Calculated properties

Task: estimate the DFT-PBEsol result for Fe3CoNi8 [P2/m].
Answer: density of electronic states g(E) within roughly 0.4 eV on either side of the Fermi level 0.800 states/eV per atom, spin polarization near the Fermi level -50.25 % and largest local magnetic moment (spin contribution) 2.763 μB

Q: What does DFT-PBE give for orthorhombic Mg3Cd3Sn2O8 [No. 25] (on the lattice of Mg3Cd3Zn2O8)?
A: The density of electronic states g(E) within roughly 0.4 eV on either side of the Fermi level is 0.166 states/eV per atom.

Q: What does DFT-PBEsol give for tetragonal TiVO4 [No. 113]?
A: The density of electronic states g(E) within roughly 0.4 eV on either side of the Fermi level is 0.393 states/eV per atom, the spin polarization near the Fermi level is 80.87 % and the largest local magnetic moment (spin contribution) is 0.720 μB.

Q: What does DFT-r2SCAN give for VSnS4 [P2/m] (remark: not the ground state)?
A: The density of electronic states g(E) within roughly 0.4 eV on either side of the Fermi level is 0.410 states/eV per atom and the largest local magnetic moment (spin contribution) is 1.070 μB.

Task: estimate the DFT-PBEsol result for hexagonal BaScIr6Si4 [No. 191] (remark: doubtful).
Answer: density of electronic states g(E) within roughly 0.4 eV on either side of the Fermi level 0.333 states/eV per atom

Q: What does vdW-DF-cx give for hexagonal HfAg3 [No. 194]?
A: The density of electronic states g(E) within roughly 0.4 eV on either side of the Fermi level is 0.930 states/eV per atom.

Task: estimate the DFT-r2SCAN result for tetragonal bilayer calcium ruthenate (Ca3Ru2O7) [No. 139].
Answer: density of electronic states g(E) within roughly 0.4 eV on either side of the Fermi level 0.224 states/eV per atom, spin polarization near the Fermi level -78.53 % and largest local magnetic moment (spin contribution) 1.450 μB
Experimentally, Ca3Ru2O7 (bilayered Ruddlesden-Popper n=2, field-induced ferromagnetic state, Cmc21) has an ordered moment of 1.73 μB (single crystal, for Ru, magnetisation).

Task: estimate the SCAN result for Zr2CN [Pnma].
Answer: density of electronic states g(E) within roughly 0.4 eV on either side of the Fermi level 0.304 states/eV per atom

Task: estimate the DFT (LDA) result for trigonal Si8C7Ge [No. 156] (at 2 GPa).
Answer: density of electronic states g(E) within roughly 0.4 eV on either side of the Fermi level 0.109 states/eV per atom

Q: What does LDA (VWN) give for hexagonal Zr5Sn3 [No. 193]?
A: The density of electronic states g(E) within roughly 0.4 eV on either side of the Fermi level is 0.639 states/eV per atom.

Q: What does DFT-r2SCAN give for orthorhombic Ti5V3Si8 [No. 65] (+1% uniaxial strain along [001])?
A: The density of electronic states g(E) within roughly 0.4 eV on either side of the Fermi level is 0.632 states/eV per atom.

Q: What does DFT-PBE give for trigonal Sn3Pb3C4Ge2 [No. 156] (at 4.5 GPa)?
A: The density of electronic states g(E) within roughly 0.4 eV on either side of the Fermi level is 0.197 states/eV per atom.

Q: What does rev-vdW-DF2 give for monoclinic WMo3Te8 [No. 6]?
A: The density of electronic states g(E) within roughly 0.4 eV on either side of the Fermi level is 0.313 states/eV per atom.

Q: What does DFT-PBE give for ZrP2 [Pnma]?
A: The density of electronic states g(E) within roughly 0.4 eV on either side of the Fermi level is 0.174 states/eV per atom.

Q: What does DFT-PBE give for hexagonal MnFeGe2 [No. 191] (+0.5% biaxial strain in the (0001) plane)?
A: The density of electronic states g(E) within roughly 0.4 eV on either side of the Fermi level is 0.832 states/eV per atom, the spin polarization near the Fermi level is -17.50 % and the largest local magnetic moment (spin contribution) is 1.691 μB.

Q: What does PW91 give for monoclinic Al8C3Ge3 [No. 12] (on the lattice of Al8C3Si3)?
A: The density of electronic states g(E) within roughly 0.4 eV on either side of the Fermi level is 0.221 states/eV per atom.

Task: estimate the DFT-PBEsol result for ZrNb5CN5 [P3m1] (+2% uniaxial strain along [11-20]).
Answer: density of electronic states g(E) within roughly 0.4 eV on either side of the Fermi level 0.294 states/eV per atom, strain energy per atom 6.103 meV per atom and uniaxial stress σ (positive in tension) 9.464 GPa

Task: estimate the DFT-PBEsol result for monoclinic HfZr3Cu2 [No. 10].
Answer: density of electronic states g(E) within roughly 0.4 eV on either side of the Fermi level 0.690 states/eV per atom

Task: estimate the DFT-PBEsol result for trigonal Si6CGe5 [No. 156] (-1.5% biaxial strain in the (0001) plane).
Answer: density of electronic states g(E) within roughly 0.4 eV on either side of the Fermi level 0.097 states/eV per atom and mean in-plane stress σ_∥ (positive = tensile) -3.008 GPa

Task: estimate the optB88-vdW result for hexagonal Ti5Ga4 [No. 193].
Answer: density of electronic states g(E) within roughly 0.4 eV on either side of the Fermi level 1.091 states/eV per atom

Q: What does DFT-PBEsol give for molybdenum (Mo)?
A: The density of electronic states g(E) within roughly 0.4 eV on either side of the Fermi level is 0.656 states/eV per atom.

Task: estimate the DFT-r2SCAN result for tetragonal NbZr3O8 [No. 139] (at 4.5 GPa).
Answer: density of electronic states g(E) within roughly 0.4 eV on either side of the Fermi level 0.335 states/eV per atom

Q: What does DFT-r2SCAN give for LuAu3Al7 [R-3c] (+0.5% uniaxial strain along [11-20])?
A: The density of electronic states g(E) within roughly 0.4 eV on either side of the Fermi level is 0.178 states/eV per atom, the strain energy per atom is 0.187 meV per atom and the uniaxial stress σ (positive in tension) is 0.683 GPa.

Task: estimate the DFT-PBEsol result for monoclinic CrPd3Co2O6 [No. 12] (+1.5% biaxial strain in the (001) plane, other dimensions held).
Answer: density of electronic states g(E) within roughly 0.4 eV on either side of the Fermi level 0.384 states/eV per atom, spin polarization near the Fermi level 15.42 %, largest local magnetic moment (spin contribution) 2.195 μB, strain energy per atom 6.038 meV per atom and mean in-plane stress σ_∥ (positive = tensile) 6.026 GPa

Q: What does DFT-PBE give for SnGeTe4 [Cmc21]?
A: The density of electronic states g(E) within roughly 0.4 eV on either side of the Fermi level is 0.440 states/eV per atom.

Q: What does DFT (LDA) give for monoclinic NbTiSi4 [No. 12]?
A: The density of electronic states g(E) within roughly 0.4 eV on either side of the Fermi level is 0.391 states/eV per atom.

Q: What does DFT-PBEsol give for orthorhombic Nb3Ru2Al7 [No. 69] (-0.5% biaxial strain in the (100) plane)?
A: The density of electronic states g(E) within roughly 0.4 eV on either side of the Fermi level is 0.691 states/eV per atom, the strain energy per atom is 0.845 meV per atom and the mean in-plane stress σ_∥ (positive = tensile) is -1.542 GPa.

Q: What does DFT-r2SCAN give for HfNi12Ga3 [P4/mmm] (remark: doubtful)?
A: The density of electronic states g(E) within roughly 0.4 eV on either side of the Fermi level is 0.601 states/eV per atom and the spin polarization near the Fermi level is -45.31 %.

Q: What does DFT-PBE give for monoclinic Si11C [No. 6] (-0.5% biaxial strain in the (001) plane)?
A: The density of electronic states g(E) within roughly 0.4 eV on either side of the Fermi level is 0.067 states/eV per atom, the strain energy per atom is 0.690 meV per atom and the mean in-plane stress σ_∥ (positive = tensile) is -1.127 GPa.

Q: What does DFT-PBE give for Ta2MoWSi8 [C222]?
A: The density of electronic states g(E) within roughly 0.4 eV on either side of the Fermi level is 0.372 states/eV per atom.

Task: estimate the DFT-r2SCAN result for cubic Fe3N4 [No. 227].
Answer: density of electronic states g(E) within roughly 0.4 eV on either side of the Fermi level 0.519 states/eV per atom, spin polarization near the Fermi level -9.26 % and largest local magnetic moment (spin contribution) 2.450 μB

Task: estimate the r²SCAN+rVV10 result for orthorhombic ScTaAg2Ga2 [No. 26].
Answer: density of electronic states g(E) within roughly 0.4 eV on either side of the Fermi level 0.366 states/eV per atom